Poisson's ratio: calculated and measured

galena (PbS) (Fm-3m). In the lab it is 0.28 (galena, isotropic mean value for mineral). Calculations give 0.262 with PBE0, 0.273 with DFT-LDA and 0.266 with r2SCAN meta-GGA.

trigonal LaF3. In the lab it is 0.32. Calculations give 0.33 with r2SCAN meta-GGA.

Yb (Fm-3m). Experiment gives 0.207 (polycrystal, 295 K). Calculations give 0.27 with r2SCAN meta-GGA.

Li (Im-3m). Experiment gives 0.36 (bcc, 298 K), 0.35 (298 K, Hill average of elastic constants measured by nanoindentation) and 0.362. Calculations give 0.369 with SevenNet-0 (machine-learned potential), 0.353 with r2SCAN meta-GGA and 0.359 with DFT (PBEsol).

fcc Ni. Measurements give 0.31 (fcc, 298 K), 0.3 (fcc), 0.312 (293 K, unmagnetised, soft) and 0.309 (polycrystal, static optical interferometry). Calculations give 0.289 with r2SCAN meta-GGA, 0.293 with DFT (PBE) and 0.296 with DFT (PBEsol).

GGG (Gd3Ga5O12). In the lab it is 0.28 (garnet, single crystal, average from measured elastic constants, Brillouin scattering) and 0.282 (garnet, single crystal, 293 K, Hill average of single-crystal constants, adiabatic, ultrasonic pulse). Calculations give 0.297 with DFT-LDA, 0.283 with DFT (PBE) and 0.286 with r2SCAN meta-GGA.

C-type Lu2O3. In the lab it is 0.287 (Mn2O3 type, polycrystal, 293 K, 96% dense, resonance) and 0.3 (ceramic). Calculations give 0.297 with PBE0, 0.296 with HSE06 hybrid DFT and 0.31 with DFT-LDA.

Ti3Al (P63/mmc). Measurements give 0.31 (polycrystal, 298 K). Calculations give 0.27 with r2SCAN meta-GGA and 0.288 with DFT (PBEsol).

Sm3Ga5O12 (Ia-3d). Experiment gives 0.285 (garnet, cubic, 293 K, Hill average of single-crystal constants, ultrasonic pulse). Calculations give 0.29 with r2SCAN meta-GGA.

scheelite-type CaMoO4 (I41/a). Experiment gives 0.29 and 0.291 (293 K, Hill average from single-crystal elastic constants). Calculations give 0.29 with PBE0, 0.306 with DFT (PBEsol) and 0.323 with DFT-LDA.

CaMoO4 (I41/a). Measurements give 0.286 (tetragonal, single crystal, 298 K, Hill average of single-crystal constants, adiabatic, ultrasonic pulse), 0.291 (293 K, Hill average from single-crystal elastic constants) and 0.29. Calculations give 0.323 with DFT-LDA and 0.308 with PET-OMat-S+D3(BJ) (machine-learned potential).

ThO2 (Fm-3m). In the lab it is 0.28 (cubic), 0.275 (ceramic, density 9.722 g/cm3) and 0.297 (polycrystal, 298 K, resonance). Calculations give 0.296 with DFT-LDA, 0.293 with PBE0 and 0.293 with HSE06 hybrid DFT.